DFT results

M05-2X gives a neutral vacant O site (VO) (site 3 of 4) in cobalt(II) pyrophosphate (Co2P2O7) [P21/c] (periodic cell with 44 atoms) (remark: not the ground state) a calculated widest gap near the Fermi level of 8.111 eV, a calculated gap between filled and empty levels of 8.111 eV, a net spin moment of the cell of 24 μB and a largest spin moment on one atom of 2.821 μB.

DFT (LDA) gives a neutral vacant Ca site (VCa) in Ca2ZnGa7 [P-4m2] (periodic cell with 30 atoms) a density of states within about 0.4 eV of the Fermi level of 0.287 states/eV per atom.

DFT-r2SCAN gives thorium nitride fluoride (ThNF) [R-3m] a lattice constant a of 4.008 Å, a lattice constant c of 20.32 Å, a density of 9.342 g/cm³, a mean distance to the nearest neighbour of 2.449 Å and a shortest distance between two atoms of 2.366 Å. Measurements on it find a = 4.009, c = 20.229 Å.

r2SCAN+SOC predicts that Ga substituting for Si (site 5 of 5) in Si5GeSn4 [C2] (1 in 15) (remark: doubtful: it includes the strain energy of another functional's geometry) has a substitution energy of -0.1 eV.

HSE12s predicts that Fe2PtPd [P2/m] has a density of states within about 0.4 eV of the Fermi level of 0.313 states/eV per atom, a spin polarisation near the Fermi level of -42.48 % and a largest spin moment on one atom of 3.533 μB.

LDA (VWN) predicts that Ti2SnS6 [P-31m] (remark: doubtful: it includes the strain energy of another functional's geometry) has an energy of mixing from SnS2 and TiS2 in the P-3m1 structure of 85.53 meV/atom.

DFT-r2SCAN gives Cd-site Ag (AgCd) in CdGaSbSe [R3m] (with 14.3% silver) a lattice constant a of 4.292 Å, a lattice constant c of 21.50 Å, a mean distance from the doped site to its 4 nearest neighbours of 2.670 Å and a change in volume per atom of -0.919 %.

GW (G0W0 from r2SCAN) gives SrPdBi2O6 [R3] a calculated widest gap near the Fermi level of 2.068 eV and a calculated gap between filled and empty levels of 2.068 eV.

DFT-r2SCAN predicts that a neutral vacant Ta site (VTa) in Ta4Al5 [I4/mmm] (periodic cell with 27 atoms) has a density of states within about 0.4 eV of the Fermi level of 0.446 states/eV per atom.

DFT-HSE06 predicts that Ni-site Cu (CuNi) (9-fold site) in Hf2TiPt2Ni2As4 [Pm] (substituted fraction x = 1/6) has a density of states within about 0.4 eV of the Fermi level of 0.241 states/eV per atom.

DFT-HSE06 gives Zn-site Cu (CuZn) in SrZn2P2 [I4/mmm] (substituted fraction x = 1/10) a calculated widest gap near the Fermi level of 0.490 eV and a calculated gap between filled and empty levels of 0.000 eV. Measurements on SrZn2P2 (P-3m1) find an optical gap of 1.7 eV (an indirect gap, at an unstated temperature, from a diffuse-reflectance Tauc plot, on a powder).

DFT (LDA) predicts that the (100) surface of Ag4Cu [Cmcm] (5.9 Å film) has a density of states within about 0.2 eV of the Fermi level of 0.314 states/eV per atom.

DFT-PBEsol gives the (0 0 1) facet of ZrInSn [Cmcm] (8.3 Å thick) a density of states within about 0.2 eV of the Fermi level of 0.722 states/eV per atom.

DFT-r2SCAN gives the (101) surface of MgHf2Ir3 [P4/mmm] (9.0 Å film) a surface energy of 2.4 J/m2.

DFT-HSE06 predicts that the (10-10) facet of NaTl2CrCl6 [P-3m1] (6.0 Å thick) has a surface energy of 0.1 J/m2.

DFT-r2SCAN predicts that Sr2Ag2ZrS5 [C2/m] has a hole mass (harmonic mean over directions) of 0.554 m_e.

DFT-r2SCAN predicts that a neutral vacant Ga site (VGa) in RuCoGa2 [Fm-3m] (supercell size: 32 atoms, reference: pure elements) (remark: doubtful) has a formation energy of 2.9 eV.

DFT-r2SCAN predicts that the (010) surface of V3Se4 [C2/m] (6.7 Å film) (remark: not the ground state) has a largest spin moment on one atom of 2.408 μB.

DFT-HSE06 predicts that neutral Mo on the Ta site (MoTa) in TaMo4Si3 [C2/c] (periodic cell with 32 atoms) has a density of states within about 0.4 eV of the Fermi level of 0.482 states/eV per atom.

vdW-DF2 gives Ag substituting for Zn (site 4 of 5) in 15R-ZnS [R3m] (1 in 15) (remark: doubtful: it includes the strain energy of another functional's geometry) a substitution energy of 2.5 eV.

DD-r2SCANH predicts that Li4Ti5O12 [C2/c] has a calculated widest gap near the Fermi level of 5.171 eV and a calculated gap between filled and empty levels of 5.171 eV. As measured, Li4Ti5O12 (alloy, Fd-3m) has a band gap of 3.14 eV (film, 295 K, spectroscopic ellipsometry).

DFT-r2SCAN gives HfTaNiSi2 [C2/m] a formation energy of -0.8 eV/atom.

DFT-HSE06 predicts that O-site P (PO) (site 1 of 2) in Ni2FeTaO6 [R3] (substituted fraction x = 1/24) has a calculated gap between filled and empty levels of 1.513 eV, a net spin moment of the cell of 19 μB and a largest spin moment on one atom of 4.111 μB.

DFT-HSE06 gives Nb-site Mo (MoNb) in Ta6Nb2CN3 [P2/m] (substituted fraction x = 1/4) a substitution energy of 1.2 eV.